When the (100) surface of Fe3PtNi2 (space group Cmmm, orthorhombic) (slab thickness = 7.2 Å) is calculated with DFT-LDA (remark: doubtful: it includes the strain energy of another functional's geometry), the surface energy is 3.1 J/m2.
We ran SevenNet-0 (machine-learned potential) on an In-on-Si substitution in Nb4ZnSi (space group P4/mcc, tetragonal) (1 out of 4) and found that its substitution energy is 3.6 eV.
When the (010) surface of NbCo2B2 (space group Cmc21) (9.5 Å film) is calculated with r2SCAN meta-GGA, the density of states within about 0.2 eV of the Fermi level is 0.669 states/eV per atom.
We ran OFR2 on a Ta-on-Nb substitution (3-fold site) in niobium nitride (NbN) (space group P-62m, hexagonal) (1 out of 18) and found that its density of states within about 0.4 eV of the Fermi level is 0.153 states/eV per atom.
When MoW3Cr9 (space group R3m, rhombohedral) is calculated with r2SCAN+rVV10, the density of states within about 0.4 eV of the Fermi level is 1.043 states/eV per atom and the energy of mixing from W4Cr9 and Mo4Cr9 in the R-3m structure is -1.497 meV/atom.
When Co3SiGe3 (space group Cm, monoclinic) is calculated with SevenNet-0 (machine-learned potential), the elastic Debye temperature is 321.2 K.
When O substituting for N in MgCoNi2N (space group P2/m) (1 in 6) is calculated with PBEsol+DMFT, the largest lasting moment of a d shell in the paramagnet is 0.912 μB and the largest instantaneous moment of a d shell is 1.531 μB.
We ran r2SCAN meta-GGA on the (110) surface of Sr3YZn4 (space group P4/mmm, tetragonal) (slab thickness = 13.2 Å) and found that its mean distance to the nearest neighbour is 3.129 Å, its distance between the film's outermost nuclei is 11.27 Å and its shortest distance between two atoms is 2.798 Å.
When Cd substituting for Hf (14-fold site) in Hf3AlN (space group Cmcm) (1 in 18) is calculated with rev-vdW-DF2 (remark: doubtful: it includes the strain energy of another functional's geometry), the substitution energy is 2.7 eV.
When In substituting for Pd in CaPd2Zn2 (space group P4/mbm) (1 in 12) is calculated with PET-OMat-S (machine-learned potential), the substitution energy is 1.4 eV.
We ran rVV10 on a 2D sheet of HfNb2Se6 (space group C2/m, monoclinic) (2-layer) and found that its work function is 5.3 eV.
We ran DFT-LDA on a 2D sheet of CdSn2I6 (space group C2/m, monoclinic) (2-layer) and found that its electron affinity is 4.2 eV.
When Cr4Ru8BeSn3 (space group Pm-3m, cubic) is calculated with DFT (PBEsol) (remark: not the ground state), the density is 10.37 g/cm³, the mean distance to the nearest neighbour is 2.565 Å, the lattice constant a is 6.048 Å, the mean distance from Sn to its 8 nearest neighbours is 2.657 Å and the mean distance from Be to its 8 nearest neighbours is 2.510 Å.
We ran HSE06 hybrid DFT on a Cu-on-Pd substitution in HfPtPd2 (space group P4/mmm, tetragonal) (dopant: Cu, 12.5%) and found that its density of states within about 0.4 eV of the Fermi level is 0.479 states/eV per atom.
When the (101) surface of HfGeO4 (space group I41/a) (8.8 Å film) is calculated with r2SCAN meta-GGA, the theoretical smallest direct gap is 4.083 eV.
We ran AK13 on a Pd-on-Cd substitution in Cu2CdSiS4 (space group Pmn21, orthorhombic) (1 out of 4) and found that its theoretical widest gap near the Fermi level is 1.990 eV and its theoretical gap between filled and empty levels is 0.000 eV. In experiments on undoped Cu2CdSiS4 (wurtz-stannite, Pmn21), the band gap is 2.45 eV (300 K, indirect).
We ran HSE06 hybrid DFT on Sn substituting for Sb in Ba2ScSbO6 (space group Fm-3m) (1 in 4) (remark: doubtful: it includes the strain energy of another functional's geometry) and found that its substitution energy is 2.5 eV.
We ran SevenNet-l3i5 (machine-learned potential) on MnPt2Zn8 (space group Immm) (remark: not the ground state) and found that its formation energy is -0.3 eV/atom.
We ran HSEsol on Ag2Ga2SSe3 (space group C2, monoclinic) and found that its theoretical band gap is 1.5 eV.
When the (110) surface of MoRh2Al (space group P4/mmm, tetragonal) (slab thickness = 7.9 Å) is calculated with HSE06 hybrid DFT (remark: doubtful: it includes the strain energy of another functional's geometry), the surface energy is 2.6 J/m2.
We ran DFT (PBEsol) on the (11-20) surface of Ta2RuNiSi2 (space group R3m) (4.1 Å film) and found that its ionization energy is 4.4 eV.
When a Bi-on-Hf substitution in CaLa2HfO6 (space group R3, rhombohedral) (1 out of 4) is calculated with r2SCAN+D3(BJ)-ATM, the substitution energy is 8.8 eV.
We ran AM05 on As substituting for W in ZnWO4 (space group P2/c) (1 in 4) (remark: doubtful: it includes the strain energy of another functional's geometry) and found that its substitution energy is 6.6 eV.
We ran HSE06 hybrid DFT on Li2CaHfF8 (space group I-4, tetragonal) and found that its lattice constant a is 5.116 Å and its lattice constant c is 10.55 Å. In the lab, it shows a = 5.106, c = 10.525 Å (diffraction).